* Al2B2P3As in P3m1: HSE06 calculated smallest direct gap 1.000 eV
* hexagonal InTi6Ge in P-6m2: PBEsol lowest optical phonon at the zone centre (negative if imaginary) 109.4 cm⁻¹, resistivity from phonons at 300 K (in the basal plane) 169.8 μΩ cm, resistivity from phonons at 300 K (along c) 62.85 μΩ cm, electron-phonon coupling constant λ 0.491, electrons' mean free path at 300 K 2.241 nm
* monoclinic Al3Zr6CN2 in C2/m: AM05 volume 16.4 Å³ per atom
* monoclinic HfAgPO5 in C2/c: HISS lowest optical phonon at the zone centre (negative if imaginary) 39.90 cm⁻¹
* orthorhombic Al2GaP3 in Immm, at the lattice parameters of GaAl2As3: PBEsol density of states within about 0.2 eV of the Fermi level 0.511 states/eV per atom
* tetragonal Ga3AgBa in I4mm: MACE-MPA-0 (machine-learned potential) lowest optical phonon at the zone centre (negative if imaginary) 59.44 cm⁻¹
* rhombohedral Ga3AlInCuO8 in R3m: BEEF-vdW density of states within about 0.4 eV of the Fermi level 0.415 states/eV per atom
* monoclinic Sc2Cu2STe3 in C2: PBEsol0+SOC volume 22.6 Å³ per atom
* tetragonal Zn2ZrSc in P4/mmm: r²SCAN+SOC formation energy -0.36 eV per atom
* In5N2PAs2 in R3m, +0.8% biaxial strain in the (0001) plane: PET-OMAD-S (machine-learned potential) lowest optical phonon at the zone centre (negative if imaginary) 31.35 cm⁻¹
* Ga4Te3Se in P3m1, +1.5% shear strain between [0001] and [11-20]: LDA (remark: doubtful: the gap is so narrow that the bands may be crossed or inverted) calculated band gap 0.13 eV
* hexagonal lead telluride (PbTe) in P6_3/mmc, biaxially strained by -1.2% in the (11-20) plane: rev-vdW-DF2 energy relative to the unstrained cell 1.862 meV/atom, mean in-plane stress, positive in tension -0.631 GPa
* orthorhombic HfSc2N2 in Immm: TM volume 13.9 Å³ per atom
* Au2WS4 in I-42m, on the lattice of Ag2WS4: LDA (remark: without LO-TO splitting) highest zone-center phonon frequency 437 cm⁻¹
* L10 AuCu in P4/mmm, +1% uniaxial strain along [100]: r²SCAN+SOC (remark: doubtful) energy relative to the unstrained cell 0.787 meV/atom
* tetragonal magnesium molybdate (MgMoO4) in I4_1/amd: PBEsol mean electronic relative permittivity 3.614, long-wavelength refractive index (mean over directions) 1.901, birefringence (extraordinary less ordinary index) 0.047 [measured: MgMoO4 (C2/m): refractive index = 1.83 (powder, at 589 nm, middle principal value, grain immersion in white light)]
* famatinite (Cu3SbS4), biaxially strained by +0.8% in the (100) plane: PBEsol (remark: without LO-TO splitting) highest zone-center phonon frequency 303 cm⁻¹ [measured: Cu3SbS4 (I-42m): highest zone-centre phonon = 340 cm⁻¹ (nanostructure, micro-Raman)]
* Y2GeSi2 in Immm: r2SCAN formation energy -0.75 eV per atom
* monoclinic Al5Cu in C2/m: MS2 density of states within about 0.2 eV of the Fermi level 0.363 states/eV per atom
* triclinic CaBa2B2Se5S in P1: HSE06 density 4.236 g/cm³, mean distance to the nearest neighbour 2.253 Å, lattice constant a 6.820 Å, lattice constant b 6.870 Å, lattice constant c 8.293 Å, mean distance from S to its nearest neighbour 1.805 Å
* hexagonal AlCuNiZr in P6_3mc: HISS density of states within about 0.2 eV of the Fermi level 0.435 states/eV per atom
* orthorhombic In2RhY in Cmcm: r²SCAN+SOC (remark: doubtful) density of states within about 0.2 eV of the Fermi level 0.508 states/eV per atom
* tetragonal CuPS3 in P4_2/mnm, external pressure of 4 GPa: r2SCAN volume 18.8 Å³ per atom
* HgZnO2 in C222: HSE06 calculated band gap 0.29 eV
* tetragonal Au2Ti in I4/mmm: HSE06 net magnetic moment 0.27 μB per atom
* LuMo2Si2 in I4/mmm: PBEsol density 8.391 g/cm³, mean distance to the nearest neighbour 2.537 Å, lattice constant a 3.893 Å, lattice constant c 11.05 Å, mean distance from the Mo site to its 8 nearest neighbours 2.635 Å
* Zr2SnC MAX phase in P63/mmc: optB86b-vdW formation energy -0.89 eV per atom
* rhombohedral ScY3O6 in R-3, [11-20] axis strained uniaxially by +1%: PBEsol (remark: without LO-TO splitting) highest zone-center phonon frequency 623 cm⁻¹
* rhombohedral Hg7S4Se3 in R3m: PET-OMat-S (machine-learned potential) formation energy -0.15 eV per atom
* monoclinic AlIn3N3As in Cm: r2SCAN formation energy -0.30 eV per atom
* KLiMgS2 in I-4m2: TM volume 21.4 Å³ per atom
* trigonal PbCaSeO6 in P312: evGW0@PBEsol calculated smallest direct gap 3.528 eV